DFT results

compound, space group, system, method, remark, result, measured
monoclinic Mg4Ca8Sr, "C2/m, No. 12", "Hf-for-Ca substitution (14-fold site), site fraction 1/16", DFT-r2SCAN, -, DOS within ~0.4 eV of EF 1.017 states/eV per atom, -
tetragonal Nb3Ge2, "P4/mbm, No. 127", "(100) facet, film thickness 3.4 Å", optB88-vdW, -, DOS within ~0.2 eV of EF 1.129 states/eV per atom, -
orthorhombic PbO (lead monoxide), "P212121, No. 19", "In-for-Pb substitution (site 2 of 2), site fraction 1/16", vdW-DF2, -, total magnetic moment per cell 1 Bohr magnetons; largest local magnetic moment (spin contribution) 0.422 Bohr magnetons, -
rhombohedral Al2In2BAs5, "R3m, No. 160", -, HISS, doubtful: the gap is so narrow that the bands may be inverted, harmonic average of the effective mass of holes over crystal directions 0.165 m_0, -
trigonal SnInYBr6, "P312, No. 149", "(11-20) facet, film thickness 7.4 Å", DFT (LDA), -, electron affinity (EA) 3.24 eV, -
tetragonal Sr2OTe, "P4/nmm, No. 129", -, DFT-r2SCAN, -, cell length a 4.783 Å; cell length c 9.528 Å, -
tetragonal ordered FrNa0.5Li0.5Te, "P-4m2, No. 115", -, DFT-HSE06, -, mixing enthalpy with respect to P4/nmm FrNaTe and P4/nmm FrLiTe 17.80 meV per atom, -
orthorhombic In2Al2Mo2Sc, "Imm2, No. 44", -, MS0, -, ΔEf -0.16 eV/atom, -
ZrPtNi3Pd, R3m, -, EAM (force field), -, isotropic shear modulus μ (Hill approximation) 55.92 GPa; VRH Young's modulus 153.1 GPa; max. Γ phonon freq. (computed cell) 380.6 cm⁻¹; Hill-averaged Poisson ratio 0.369; isotropic aggregate VP 4.862 km/s; transverse acoustic velocity vT in polycrystalline form 2.217 km/s, -
Pb5SnSe4S2, P2/m, -, DFT-HSE06, -, volume per atom 28.1 A^3/atom, -
CuZn2GaSe4, R3m, "neutral Cu vacancy, 32-atom cell, from the pure elements", DFT-HSE06, doubtful: it includes the strain energy of another functional's geometry, defect formation energy 0.87 eV, -
cubic Ga12Mg, "Im-3, No. 204", "neutral native Ga interstitial, 26-atom cell, Mg-rich growth conditions", DFT-HSE06, doubtful: it includes the strain energy of another functional's geometry, defect formation energy 1.05 eV, -
HfZrZn4, F-43m, "neutral Zr vacancy, 24-atom cell, from the pure elements", DFT-HSE06, doubtful: it includes the strain energy of another functional's geometry, defect formation energy 1.49 eV, -
tetragonal Ir2Nb, "I41/amd, No. 141", "(101) facet, film thickness 7.7 Å", N12, -, work function 4.05 eV, -
Ga2ZnV, -, "(100) film, ca. 9 Å thick, outermost vanadium exchanged for molybdenum", DFT-PBEsol, -, work function 4.50 eV, -
LaGa2Al4, Cmmm, "(100) surface, 4.2 Å film", r²SCAN+SOC, -, surface formation energy 0.95 J/m2, -
Mg3ZnAl3, P63/m, "Hg substituting for Al, 1 in 12", DFT-HSE06, doubtful, DOS within ~0.4 eV of EF 0.310 states/eV per atom, -
orthorhombic Mg5LaBaSi3, "Imm2, No. 44", -, MACE-MPA-0 (machine-learned potential), -, volume per atom 24.2 A^3/atom, -
hexagonal Al2SrP2, "P63/mmc, No. 194", "neutral missing P atom, 40-atom host supercell", MVS, "doubtful: the moment doesn't fit the electron count, so bands are partly filled on this k-mesh", calculated energy gap between occupied and unoccupied states 0.000 eV, -
alpha-Zr2N2S, -, -, HSE03, -, calculated band gap Eg 1.23 eV, "Zr2N2S (P63/mmc): optical gap 2.9 eV (film, nanostructure, 99 nm, ellipsometry)"
tetragonal ScGeSe, "P4/nmm, No. 129", "(100) facet, film thickness 11.0 Å", DFT-HSE06, doubtful, DOS within ~0.2 eV of EF 0.208 states/eV per atom, -
tetragonal Al2MnV, "P4/mmm, No. 123", -, DFT-PBEsol, -, DOS within ~0.4 eV of EF 0.714 states/eV per atom; degree of spin polarisation around EF -4.89 %; largest local magnetic moment (spin contribution) 2.366 Bohr magnetons, -
La8AsSe4S3, R-3m, "Y substituting for La (next to 3 S and 3 Se), 1 in 16", DFT-r2SCAN, -, DOS within ~0.4 eV of EF 0.494 states/eV per atom, -
W2SeTe3, Pmc21, -, rVV10, -, bulk modulus 42 GPa, -
rhombohedral B4PAsSb2, "R3m, No. 160", "(11-20) facet, film thickness 5.2 Å", DFT-HSE06, -, calculated band gap Eg 0.00 eV, -
cubic Al12Ti, "Im-3, No. 204", "(001) facet, film thickness 3.8 Å", DFT-r2SCAN, -, calculated band gap Eg 0.00 eV, -
monoclinic ZnNaKO2, "C2/c, No. 15", "(010) facet, film thickness 9.6 Å", SCAN+rVV10, doubtful: it includes the strain energy of another functional's geometry, surface formation energy 0.85 J/m2, -
trigonal IrRuSrO6, "P312, No. 149", "neutral interstitial Kr, 27-atom host supercell", DFT-r2SCAN, doubtful, total magnetic moment per cell 3 Bohr magnetons; largest local magnetic moment (spin contribution) 1.405 Bohr magnetons, -
monoclinic AlGaInP3, "Cc, No. 9", "(010) facet, film thickness 11.9 Å", r²SCAN+D3(BJ), -, E_vac − E_VBM 5.54 eV, -
Co4CuSe8, F-43m, "(001) surface, 4.9 Å film", r²SCAN+rVV10, -, DOS within ~0.2 eV of EF 0.848 states/eV per atom, -
orthorhombic ScOBr (scandium oxide bromide), "Pmmn, No. 59", "sheet, 2-layer stack", DFT (LDA), -, electron affinity (EA) 4.32 eV, -
tetragonal Pd12TiLa3, "P4/mmm, No. 123", "neutral missing Pd atom (site 3 of 5), 32-atom host supercell", DFT-PBEsol, -, DOS within ~0.4 eV of EF 0.304 states/eV per atom, -